At the DFT-HSE06 level, Sc2AlN3 [C2/m] (+1.5% shear strain between [010] and [100]) (remark: without LO-TO splitting) shows a highest zone-center phonon of 779 cm-1.

Measurements on ZnTe (zinc blende, F-43m) find a highest zone-centre phonon of 177 cm⁻¹ (single crystal, 300 K, off-resonance Raman). According to WC, ZnTe [P6$_{4}$22] (remark: without LO-TO splitting) has a highest zone-center phonon of 217 cm-1.

According to PET-OMat-S (machine-learned potential), YCrF$_{6}$ [Fm$\bar{3}$m] (remark: without LO-TO splitting) has a highest zone-center phonon of 609 cm-1.

According to DFT-PBEsol, Na$_{2}$MgCdAs$_{2}$ [P$\bar{4}$m2] (remark: without LO-TO splitting) has a highest zone-center phonon of 269 cm-1.

According to r2SCAN+D3(BJ), Ag$_{2}$HOCl [P4mm] (remark: without LO-TO splitting) has a highest zone-center phonon of 3727 cm-1.

At the vdW-DF3-opt1 level, Cs$_{2}$NaTaSe$_{4}$ [I$\bar{4}$2m] (remark: without LO-TO splitting) shows a highest zone-center phonon of 269 cm-1.

At the DFT-PBEsol level, BaScSiF [P4/nmm] (+1.5% isotropic strain within the (100) plane) (remark: without LO-TO splitting) shows a highest zone-center phonon of 308 cm-1.

At the HISS level, TiGe$_{2}$ [P6$_{2}$22] (remark: without LO-TO splitting) shows a highest zone-center phonon of 292 cm-1.

At the PET-OMAD-S (machine-learned potential) level, Ti$_{2}$Pt$_{2}$GeSn [R3m] (remark: without LO-TO splitting) shows a highest zone-center phonon of 291 cm-1.

At the DFT-PBEsol level, SrHfPd2 [P4/mmm] (remark: without LO-TO splitting) shows a highest zone-center phonon of 162 cm-1.

According to DFT-PBEsol, Ti$_{2}$Cd [I4/mmm] (remark: without LO-TO splitting) has a highest zone-center phonon of 273 cm-1.

According to PET-OMat-S (machine-learned potential), Ni$_{2}$AgGa$_{2}$ [P$\bar{3}$m1] (remark: without LO-TO splitting) has a highest zone-center phonon of 254 cm-1.

At the DFT-r2SCAN level, ordered Ga$_{0.5}$Al$_{0.5}$P [P2$_{1}$/m] (remark: without LO-TO splitting) shows a highest zone-center phonon of 465 cm-1.

At the DFT-PBEsol level, In$_{3}$Ga$_{3}$P$_{4}$Sb$_{2}$ [P3m1] (remark: without LO-TO splitting) shows a highest zone-center phonon of 353 cm-1.

According to DFT-PBEsol, NaCdSb [P4/nmm] (remark: without LO-TO splitting) has a highest zone-center phonon of 161 cm-1.

According to PET-OMat-S (machine-learned potential), Al$_{2}$PBi [I$\bar{4}$2d] (remark: without LO-TO splitting) has a highest zone-center phonon of 399 cm-1.

According to DFT-r2SCAN, Mg$_{2}$AgGaSe$_{4}$ [I$\bar{4}$2m] (shear strain of +2.25% between the [100] and [001] directions) (remark: without LO-TO splitting) has a highest zone-center phonon of 282 cm-1.

According to optB88-vdW, MgGeSe2 [P-3m1] (remark: without LO-TO splitting) has a highest zone-center phonon of 281 cm-1.

At the DFT-r2SCAN level, LaScGe$_{2}$O$_{7}$ [C2] (remark: without LO-TO splitting) shows a highest zone-center phonon of 845 cm-1.

At the DFT-PBEsol level, Zr$_{3}$NiAuCuAl$_{3}$ [P$\bar{6}$] (remark: without LO-TO splitting) shows a highest zone-center phonon of 350 cm-1.

According to PET-MAD-S 1.6 (machine-learned potential), Rb$_{5}$CuSbAs [R3m] (cell parameters taken from Cs$_{5}$CuSbAs) (remark: without LO-TO splitting) has a highest zone-center phonon of 238 cm-1.

At the DFT-r2SCAN level, NaRhS$_{2}$ [R$\bar{3}$m] (remark: without LO-TO splitting) shows a highest zone-center phonon of 327 cm-1.

According to vdW-DF-cx, MgPtPd$_{2}$ [P4/mmm] (remark: without LO-TO splitting) has a highest zone-center phonon of 288 cm-1.

According to PET-OMAD-S (machine-learned potential), Bi$_{2}$Ga$_{2}$AlSb$_{5}$ [R3m] (remark: without LO-TO splitting) has a highest zone-center phonon of 307 cm-1.